DFT results

We ran DFT-PBE on Ti3VO8 (titanium vanadium oxide) [Immm] (-1% uniaxial strain along [010]) and found that its net spin moment is 0.08 μB/atom. When Li2FeTe2 (lithium iron telluride) [P-4m2] (+0.5% biaxial strain in the (001) plane) is calculated with DFT-PBEsol (remark: not the ground state), the net spin moment is 0.79 μB/atom. When Cs4MnAs2Cl12 [R-3m] is calculated with DFT-PBE, the net spin moment is 0.26 μB/atom. We ran DFT-PBEsol on AuMnSi (gold manganese silicide) [F-43m] and found that its net spin moment is 1.33 μB/atom. We ran TPSS on spinel MnTi2O4 and found that its net spin moment is 0.47 μB/atom. We ran DFT (r2SCAN) on thortveitite-type manganese pyrophosphate [C2/m] (+1% biaxial strain in the (100) plane, other dimensions held) and found that its net spin moment is 0.91 μB/atom. We ran DFT-PBE on TiFeH2 (titanium iron hydride) [Cmmm] (-0.8% biaxial strain in the (001) plane) and found that its net spin moment is 0.04 μB/atom. In experiments on unstrained NaCrSe2 (R-3m), the saturation moment per atom is 0.75 μB (single crystal, in a saturating field, 2 K, SQUID magnetometry). We ran mBJ on NaCrSe2 (sodium chromium selenide) [R-3m] (+3% biaxial strain in the (0001) plane) and found that its net spin moment is 0.75 μB/atom. We ran HSEsol on layered perovskite potassium tetrafluoromanganate(II) and found that its net spin moment is 0.00 μB/atom. We ran DFT-PBE on MgMnZnN3 [Cc] (spins alternating (001) planes) and found that its net spin moment is 0.00 μB/atom. We ran DFT (LDA) on Co3Fe [Pm-3m] and found that its net spin moment is 1.53 μB/atom. Experimentally, Ni0.75Pd0.25 (alloy, Fm-3m) has a saturation moment per atom of 0.59 μB. We ran rVV10 on the Ni-Pd compound Ni3Pd [Pmmn] (spins ferromagnetic) and found that its net spin moment is 0.57 μB/atom. Experimentally, CoFe (Pm-3m) has a saturation moment per atom of 2.5 μB (ordered CsCl type, 298 K, atomically ordered, approximate value). We ran DFT-PBE on B2 CoFe [Pm-3m] and found that its net spin moment is 2.27 μB/atom. Measurements on unstrained Ba2FeMoO6 (Fm-3m) find a saturation moment per atom of 0.372 μB (polycrystal, 10 K, SQUID magnetometry). We ran DFT-PBEsol on double perovskite Ba2FeMoO6 [Fm-3m] (+1.5% uniaxial strain along [111], other dimensions held) and found that its net spin moment is 0.40 μB/atom. We ran MS2 on the Mo-Co compound Mo2Co [Fm-3m] (remark: not the ground state; doubtful) and found that its net spin moment is 0.50 μB/atom. We ran DFT-PBEsol on the Mn-Pt-Ni compound MnPt5Ni6 [P4/mmm] (+2% biaxial strain in the (001) plane) and found that its net spin moment is 0.73 μB/atom. When the Eu-Pt-Au compound Eu2PtAu [Fm-3m] (+2.4% biaxial strain in the (001) plane) is calculated with DFT-PBE, the net spin moment is 3.48 μB/atom. We ran DFT-PBE on CdFeOS [R3m] (-1.5% uniaxial strain along [0001]) and found that its net spin moment is 0.95 μB/atom. We ran PBE+U on Eu2ZnB6O12 [R-3] and found that its net spin moment is 0.67 μB/atom. When dicobalt phosphide [Fm-3m] (on the lattice of Ir2P) is calculated with DFT-PBEsol, the net spin moment is 0.00 μB/atom. We ran PBE+U on Mn2Te3O9 [P63/m] and found that its net spin moment is 0.57 μB/atom. We ran DFT-PBE on Ni8PI [P-4] (on the lattice of Pd8PI) and found that its net spin moment is 0.36 μB/atom. We ran DFT (r2SCAN) on Os2NiO6 [R-3m] and found that its net spin moment is 0.12 μB/atom. When chromium(II) selenide [P63/mmc] is calculated with DFT-PBEsol (remark: not the ground state), the net spin moment is 1.63 μB/atom. We ran WC on Fe7Ge4 (iron germanide) [P-6m2] and found that its net spin moment is 1.15 μB/atom. We ran DFT-PBEsol on Bi2RuAlO6 (bismuth ruthenium aluminum oxide) [Fm-3m] (at 8 GPa) (remark: doubtful) and found that its net spin moment is 0.05 μB/atom. When the Mn-Co-Pt compound MnCo6Pt [P4/mmm] (-0.75% biaxial strain in the (100) plane) is calculated with DFT-PBEsol, the net spin moment is 1.08 μB/atom. When Ru2CoSn [Pm-3m] is calculated with optB88-vdW, the net spin moment is 0.62 μB/atom. When Cd2TiMnO6 [P4/mmm] is calculated with DFT-PBE, the net spin moment is 0.30 μB/atom. We ran DFT (r2SCAN) on VBN2 [P-6m2] (remark: not the ground state) and found that its net spin moment is 0.47 μB/atom. We ran DFT (LDA) on La2MoN2O2 [P-6m2] and found that its net spin moment is 0.10 μB/atom. When Mn4Sn2CN [P-3m1] is calculated with WC, the net spin moment is 0.89 μB/atom.